Simulation summary

At the HSE06 level, Gd3Cu3Sb4 (I-43d, no. 220) shows a calculated band gap of 0.45 eV. According to r²SCAN, CoOsAl2 (P4/mmm, no. 123) has a calculated band gap of 0.00 eV. At the r²SCAN level, Tm3RuZn2 (P4/mmm, no. 123) (remark: 4f levels left out) shows a calculated band gap of 0.00 eV. At the r2SCANh level, BiSc7In24S48 (R3, no. 146) shows a calculated band gap of 2.03 eV. According to r²SCAN, InCl3 (Cmcm, no. 63) has a calculated band gap of 2.50 eV. At the HSE06+D3 level, CdIn4Sb4Se (R3m) shows a calculated band gap of 0.48 eV. At the HSE06 level, LiAg7Al8O16 (P-6m2, no. 187) shows a calculated band gap of 3.12 eV. According to HSE06+D3, Pb2MgTeO6 (Fm-3m) has a calculated band gap of 4.22 eV. At the r²SCAN level, PtGaSe (Pca21) shows a calculated band gap of 0.00 eV. At the G0W0 with spin-orbit coupling level, TlHgAs3S6 (P21/c, no. 14) shows a calculated band gap of 2.52 eV. According to HSE06, BaSrCaWO6 (Cm, no. 8) has a calculated band gap of 4.56 eV. According to r²SCAN, Hf4Zr3N8 (C2/m, no. 12) has a calculated band gap of 0.00 eV. According to G0W0 with spin-orbit coupling, orthorhombic NaTaO3 (Pnma) has a calculated band gap of 4.51 eV. Measurements on NaTaO3 (Pnma) find a band gap of 4.0 eV (perovskite, powder, solid-state synthesis at 850 °C). At the HSE06 level, Ba4AgAuO6 (Cmcm, no. 63) shows a calculated band gap of 3.05 eV. According to HSE06, OsSbSe (P21/c, no. 14) has a calculated band gap of 1.79 eV. At the HSE06 level, ZnSiN2 (Pmc21, no. 26) shows a calculated band gap of 4.22 eV. At the HSE06 level, CsPr(CO3)2 (P-1, no. 2) (remark: 4f levels left out) shows a calculated band gap of 6.50 eV. According to HSE06, Ge3Te2Se (P-3m1) has a calculated band gap of 0.50 eV. At the HSE06 level, HgGa4As4S (R3m, no. 160) shows a calculated band gap of 1.03 eV. At the HSE06 level, MnCu3Si8P12 (P1) shows a calculated band gap of 0.00 eV. At the HSE06 level, K2CdTe2 (Ibam) shows a calculated band gap of 2.74 eV. According to DD-r2SCANH with spin-orbit coupling, GaAl3N4 (Pm, no. 6) has a calculated band gap of 5.84 eV. In experiments on Al0.75Ga0.25N (alloy, wurtzite, P63mc), the band gap is 5.25 eV (film, 300 K, deep-UV photoluminescence). According to HSE06, SrMg2Ga2N4 (P4/m) has a calculated band gap of 2.88 eV. According to G0W0 with spin-orbit coupling, K2Y2B2TeO10 (P21/c, no. 14) has a calculated band gap of 6.19 eV. At the HSE06 level, CuRhSnS4 (P4122, no. 91) shows a calculated band gap of 2.16 eV. According to r2SCAN+rVV10, LiPdAg3 (I4mm) has a calculated band gap of 0.00 eV. According to GW (G0W0 from r2SCAN), Ba4Bi2O (I4mm, no. 107) (start: r²SCAN) has a calculated band gap of 1.40 eV. According to DD-r2SCANH with spin-orbit coupling, GaSiTe (R-3m, no. 166) has a calculated band gap of 1.20 eV. At the r²SCAN level, Fe48Sn15Ge (Fmm2, no. 42) shows a calculated band gap of 0.00 eV. According to HSE06, HgB4O7 (Pmn21) has a calculated band gap of 3.57 eV. At the r²SCAN level, SiBr2Cl (C2/m, no. 12) shows a calculated band gap of 4.76 eV. According to r²SCAN, TiNi2Rh (P4/mmm, no. 123) has a calculated band gap of 0.00 eV.